DFT results

Formula; Symmetry; Theory; Result; experiment
C8H20AuF6N4P; No. 12; r²SCAN+rVV10; "mean Bader charge (N) -1.30 e; mean Bader charge (H) 0.10 e; mean Bader charge (Au) 0.15 e; mean Bader charge (C) 0.51 e; mean Bader charge (P) 4.00 e; mean Bader charge (F) -0.83 e"; -
ZnAlSn; P4/nmm; r2SCAN; "colour CIELAB (L*) 94; colour CIELAB (a*) 0.00; colour CIELAB (b*) 0.00; colour CIELAB (C*) 0.00"; -
Sr2NiCu3; No. 69; r2SCAN; "mean Bader basin volume (Sr) 19.5 Å³; mean Bader basin volume (Ni) 22.5 Å³; mean Bader basin volume (Cu) 22.3 Å³"; -
Cu7Sn; No. 225; r2SCAN; formation energy 0.06 eV per atom; -
Sr2La3CoFe4O15; No. 160; r²SCAN+U; "electrons per atom (filled shells, Fe 3d) 5.6; band centre from the Fermi level (filled shells, Fe 3d) -5.89 eV; electrons per atom (filled shells, O 2p) 5.0; band centre from the Fermi level (filled shells, O 2p) -2.83 eV"; -
K3La(AsO4)2; No. 4; r2SCAN; "hole mass (normal to the bc plane) 11 m_e; hole mass (along b) 12 m_e; hole mass (along c) 20 m_e"; -
Ra3TeSe2; No. 164; r²SCAN+rVV10; volume 41.8 Å³ per atom; -
Sc3Zn3N; No. 227; r2SCAN; "plasma frequency 1.63 eV; rms Fermi velocity 2.00 ×10⁵ m/s; resistivity times mean free path 40.9 ×10⁻¹⁶ Ω m²"; -
actinium oxybromide (AcOBr); No. 129; HSE06; calculated band gap 5.46 eV; -
Ca4AuN2; No. 63; r2SCAN; "width of hyperbolic range 0.46 eV; mean interband ε2 from 800 to 2500 nm 3.6"; -
LaMnSi2; No. 11; r2SCAN; states at the Fermi level 0.47 per eV per atom; -
Ba5Gd8Co4O21; No. 87; r²SCAN+U shifted to the HSE06 gap; "refractive index at 589 nm (across c) 2.10; refractive index at 589 nm (along c) 2.07"; -
C9H11N3S2; No. 2; r²SCAN+rVV10 shifted to the HSE06 gap; "refractive index at 589 nm (at 15° from b) 1.61; refractive index at 589 nm (at 23° from a) 1.99; refractive index at 589 nm (nearly perpendicular to the ab plane) 2.48"; -
Y4Sb2PSe; No. 10; r²SCAN+rVV10; volume 26.2 Å³ per atom; -
barium titanium trisulfide (BaTiS3); No. 9; r2SCAN; "mean Bader charge (Ba) 1.56 e; mean Bader charge (Ti) 1.82 e; mean Bader charge (S) -1.13 e"; -
RbCu4S3; P4/mmm; r2SCAN; "reflectance (450 nm) 17 %; reflectance (550 nm) 22 %; reflectance (633 nm) 15 %; reflectance (650 nm) 13 %"; -
C5H13Cl3N2Zn; No. 4; r²SCAN+rVV10; "elastic constant (C44) 3.5 GPa; elastic constant (C55) 8.9 GPa; elastic constant (C66) 2.8 GPa; elastic constant (C15) -1.4 GPa; elastic constant (C25) 1.7 GPa; elastic constant (C35) 2.8 GPa"; -
La3InGa; No. 69; r2SCAN; "nearest neighbours (In–In) 2.87 Å; nearest neighbours (La–Ga) 3.20 Å"; -
Ca3Rh3Zn8; No. 71; r2SCAN; "mean Bader charge (Ca) 1.38 e; mean Bader charge (Rh) -0.89 e; mean Bader charge (Zn) -0.18 e"; -
Ag2Bi2NpS6; No. 12; r²SCAN+rVV10 shifted to the HSE06 gap; "refractive index at long wavelengths 3.15; electronic permittivity 9.91; refractive index at 589 nm 3.66; birefringence at long wavelengths 0.440; birefringence at 589 nm 0.761; onset of direct absorption at 1 per μm 1.85 eV"; -
BaZn2SnSi; No. 107; r2SCAN; formation energy -0.37 eV per atom; -
CaPd2Sn2; C2/m; r2SCAN; "electrons per atom (filled shells, Pd 4d) 9.4; band centre from the Fermi level (filled shells, Pd 4d) -3.26 eV; electrons per atom (filled shells, Sn 5s) 1.5; band centre from the Fermi level (filled shells, Sn 5s) -7.57 eV; electrons per atom (filled shells, Sn 5p) 3.0; band centre from the Fermi level (filled shells, Sn 5p) -2.93 eV"; -
Hf3Zr3GaBi2; No. 189; r2SCAN; "wavelength (dip in reflectance) 470 nm; reflectance (dip in reflectance) 39 %"; -
Y5NS4; No. 139; r2SCAN; "field gradient Vzz (N) -3.66 ×10²¹ V/m²; field gradient's asymmetry (N) 0.00; quadrupole coupling size (N) 1.81 MHz; highest NQR line (N) 1.36 MHz"; -
C8H6Br2CuN2; No. 12; r²SCAN+rVV10; "shear modulus 9.6 GPa; Young's modulus 25.1 GPa; Poisson ratio 0.31; density 2.69 g/cm³; hydrostatic bulk modulus 17.0 GPa; universal anisotropy index 6.9"; -
La3Zn2Ge; P-3m1; r2SCAN; "electrons per atom (filled shells, Ge 4s) 1.4; band centre from the Fermi level (filled shells, Ge 4s) -7.99 eV; electrons per atom (filled shells, Ge 4p) 2.9; band centre from the Fermi level (filled shells, Ge 4p) -1.74 eV"; -
Sr2NiSn6; No. 164; r2SCAN; "electrons per atom (filled shells, Ni 3d) 9.0; band centre from the Fermi level (filled shells, Ni 3d) -1.98 eV; electrons per atom (filled shells, Sn 5s) 1.6; band centre from the Fermi level (filled shells, Sn 5s) -7.14 eV; electrons per atom (filled shells, Sn 5p) 2.8; band centre from the Fermi level (filled shells, Sn 5p) -2.90 eV"; -
YTaON2; No. 1; HSE06; calculated band gap 2.90 eV; YTaON2 (alloy, Pnma): band gap = 2.1 eV (diffuse reflectance)
TaNbW14; No. 65; r2SCAN; resistivity times mean free path along worst axis 12.0 ×10⁻¹⁶ Ω m²; -
Y5Ru19P12; No. 189; r2SCAN; calculated band gap 0.00 eV; -
Li2Sn2S3; No. 12; r²SCAN shifted to the HSE06 gap; "refractive index at long wavelengths 2.97; electronic permittivity 8.80; refractive index at 589 nm 3.58; birefringence at long wavelengths 0.429; birefringence at 589 nm 0.869; onset of direct absorption at 1 per μm 1.53 eV"; -
BaMgPd2; No. 59; r2SCAN; "interband ε2 (3 eV) 8.5; interband ε2 (5 eV) 3.2"; -